First-principles data

rhombohedral PbMgO$_3$ (R-3), element: O by r2SCAN meta-GGA -> surface oxygen vacancy formation energy 1.32 eV
cubic Ge$_2$Nb$_3$Te$_5$ (Pm-3m) by r2SCAN meta-GGA -> formation enthalpy -0.3 eV per atom
Sr7Cu16CdSi8Se32 (C2) by r2SCANh -> net magnetization 0.0 Bohr magnetons per atom
Hf3Zr7TlC9Sb (P3m1) by DFT (PBEsol) -> surface energy weighted by Wulff facet area fractions 0.62 J m-2, area fraction of the dominant facet family in the Wulff shape 84 %, flatness of the Wulff construction 10.11, elongation of the equilibrium morphology 1
hexagonal Mo$_2$N$_3$ (P6$_3$22) by r2SCAN meta-GGA -> formation enthalpy -0.4 eV per atom
rhombohedral Ba$_4$SrH$_4$(CN$_2$)$_3$ (R-3m) by r2SCAN meta-GGA -> mean atomic volume 20 Å³/atom
Lu2P3N7 (P-421m) by HSEsol -> calculated E$_g$^dir 5.21 eV, calculated band gap in the presence of spin-orbit coupling 4.50 eV, crystallographic density D$_x$ 6.94 g cm⁻³, energy relative to the most stable decomposition products -337 meV atom⁻¹
ScAg3Hg2 (P21/m), (100) surface by r2SCAN meta-GGA -> surface energy γ 0.9 J m-2
monoclinic Os$_3$As$_2$S$_4$ (P2$_1$/c), temperature: 300 by Boltzmann equation in the hybrid HSE06 -> average lattice thermal conductivity at 300 K from the Boltzmann transport equation (HSE06) 29.74 W m-1 K-1, lowest principal lattice thermal conductivity (LTC) at 300 K from an HSE06 phonon BTE calculation 27.19 W m-1 K-1, max-to-min anisotropy ratio of the phonon thermal conductivity at 300 K from HSE06 BTE calculations 1.16, mean relative phonon linewidth at 300 K (BTE, HSE06) 0.30 %, coherence fraction κ$_C$/κ$_L$ at 300 K (HSE06, BTE) 0.47 %
monoclinic sodium zinc orthosilicate (Pc) by r2SCAN meta-GGA -> mean atomic volume 12 Å³/atom; vs measured: volume 12.51 Å³/atom (diffraction)
orthorhombic Co$_2$NiSi (Cmcm) by r2SCAN meta-GGA -> net magnetization 0.0 Bohr magnetons per atom
monoclinic Ti$_3$CO (C2/c) by r2SCAN meta-GGA -> crystallographic density D$_x$ 4.89 g cm⁻³, energy relative to the most stable decomposition products 70 meV atom⁻¹, E$_{coh}$ 6.47 eV per atom, electronic DOS g(E$_F$) 0.59 per eV per atom
orthorhombic NaNiAl$_2$ (Cmcm) by r2SCAN meta-GGA -> net magnetization 0.0 Bohr magnetons per atom
tetragonal Mg$_2$Ir(001) slab (I4/mmm), slab: large by r2SCAN meta-GGA -> DFT-r2SCAN adsorption energy of atomic hydrogen -0.49 eV, *CO adsorption energy ΔE from r2SCAN -1.10 eV, E$_{ads}$(H) − E$_{ads}$(CO) (r²SCAN) 0.61 eV
tetragonal Rb$_2$Ge$_2$Se$_5$ (I-42m) by r2SCAN+rVV10, without spin-orbit coupling, over all directions -> electron band mass 0.46 m_e
triclinic BaLa$_{15}$Ni$_8$O$_{32}$ (P1) by r2SCAN+U -> net magnetization 0.1 Bohr magnetons per atom